First-principles data

Pt2FeNi (Imm2) by GGA-PBEsol => formation energy -0.05 eV per atom
orthorhombic intermetallic Nb5VRhNi (Pmm2) by PET-OMat-S (machine-learned potential) (remark: without LO-TO splitting) => highest zone-center phonon frequency 307 cm⁻¹
wolframite-type MoNiO4 by r2SCAN meta-GGA => volume 10.5 Å³ per atom
Ag4In3 (I4/mmm) by r2SCAN meta-GGA (remark: doubtful) => density of states within about 0.2 eV of the Fermi level 0.262 states/eV per atom
Cs3TiF6 (I4/mmm) by vdW-DF-cx => net magnetic moment 0.10 μB per atom
Ba2SrWS6 (C2/m) by DFT-LDA => computed smallest direct gap 0.338 eV
monoclinic Co2CuFeGe8La4 (Cm), -1.5% (001) biaxial strain by PET-OMAD-S (machine-learned potential) => energy relative to the unstrained cell 3.504 meV/atom, mean in-plane stress, positive in tension -1.973 GPa
orthorhombic nickel germanide NiGe2 (Cmce), +2% (010) biaxial strain, out-of-plane dimension fixed by r2SCAN meta-GGA => density of states within about 0.4 eV of the Fermi level 0.369 states/eV per atom, mean in-plane stress, positive in tension 5.325 GPa
cubic intermetallic Ti3Sn (Pm-3m), +0.8% (001) biaxial strain by WC (remark: doubtful: the average over energy may be far from the value at the Fermi level itself, and can even change the other way) => density of states within about 0.2 eV of the Fermi level 1.493 states/eV per atom
tetragonal intermetallic TaW2Mo5 (P4_2/mmc) by MS1 => volume 15.8 Å³ per atom
tetragonal intermetallic CrMoMn2Rh12 (I4/mmm) by GGA-PBEsol => volume 13.3 Å³ per atom
triclinic C16H8N2 (P-1), pressurized to 1 GPa by HSE06+D3 => volume 9.8 Å³ per atom [measured: C16H8N2 (P-1) at ambient pressure: volume = 10.38 Å³/atom (103 K, diffraction)]
C4H21NO6 (P21/m), at 2 GPa by rVV10 => lowest optical phonon at the zone centre (negative if imaginary) 38.64 cm⁻¹
AmO2 (P42/mnm) by WC (remark: doubtful) => computed band gap 0.00 eV
monoclinic zirconium cobalt palladium phosphide Zr4CoPdP2 (Pm) by r²SCAN-L => density of states within about 0.2 eV of the Fermi level 0.688 states/eV per atom
triclinic C26H12Se8 (P-1) by PBEsol+D3 => computed band gap 1.55 eV
tetragonal intermetallic Fe5CoPd2Ni2 (P4/mmm), +1% (001) biaxial strain by r2SCAN meta-GGA => net magnetic moment 1.95 μB per atom
trigonal C8Si7V (P3m1) by r2SCAN meta-GGA => volume 10.5 Å³ per atom
hexagonal C2SeTiZr4 (P-6m2) by GGA-PBEsol => computed band gap 0.00 eV
cubic cesium manganese iodide CsMnI3 (Pm-3m) by GAM (remark: doubtful) => hole mass (harmonic mean over directions) 0.826 m_e
CaAgSb (P-6m2) by GGA-PBEsol => volume 24.9 Å³ per atom [measured: CaAgSb (Pnma): volume = 24.75 Å³/atom (diffraction)]
rhombohedral lanthanum iridium oxide La6IrO12 (R-3) by mBEEF => net magnetic moment 0.16 μB per atom
Mg2Ga2S5 (P-3m1), +2% biaxial strain in the (0001) plane by PET-OMat-S+D3(BJ) (machine-learned potential) => energy relative to the unstrained cell 6.784 meV/atom, mean in-plane stress, positive in tension 2.659 GPa
monoclinic BiGeIn (Cm) by GGA-PBEsol => density of states within about 0.2 eV of the Fermi level 0.444 states/eV per atom, shear modulus (Hill average) 16.87 GPa, Young's modulus (Hill average) 45.61 GPa, Poisson's ratio (Hill average) 0.352, longitudinal speed of sound in a polycrystal 2.938 km/s, transverse speed of sound in a polycrystal 1.404 km/s
cubic lutetium scandium antimonide Lu3ScSb4 (Pm-3m), +3% uniaxial strain parallel to [111] by rMS-RPBEl => uniaxial stress, positive in tension 1.708 GPa
monoclinic rhenium tungsten sulfide ReW2S6 (Cm) by r²SCAN+D3(BJ) => density of states within about 0.2 eV of the Fermi level 0.503 states/eV per atom
tetragonal cerium cobalt silicide CeCoSi (P4/nmm), +0.75% uniaxial strain parallel to [001] by GGA-PBEsol => net magnetic moment 0.39 μB per atom
rhombohedral platinum nickel sulfide Pt3NiS8 (R-3m) by HSEsol => computed smallest direct gap 0.992 eV
monoclinic AsS2Sb2 (C2/m) by rVV10 => computed band gap 0.16 eV
tetragonal ordered CsSrAs0.5Sb0.5 (P4mm) by r2SCAN meta-GGA => hole mass (harmonic mean over directions) 1.183 m_e, shear modulus (Hill average) 7.87 GPa, Young's modulus (Hill average) 20.50 GPa, elastic constant C11 34.32 GPa, elastic constant C12 5.30 GPa
trigonal uranium copper phosphide UCu2P2 (P-3m1), +2.25% (10-10) biaxial strain by HSE06 hybrid DFT => net magnetic moment 0.40 μB per atom
HfW4Si3C8 (P3m1), +3% biaxial strain in the (0001) plane, other dimensions held by GGA-PBEsol => density of states within about 0.4 eV of the Fermi level 0.475 states/eV per atom, energy relative to the unstrained cell 31.27 meV/atom, mean in-plane stress, positive in tension 12.90 GPa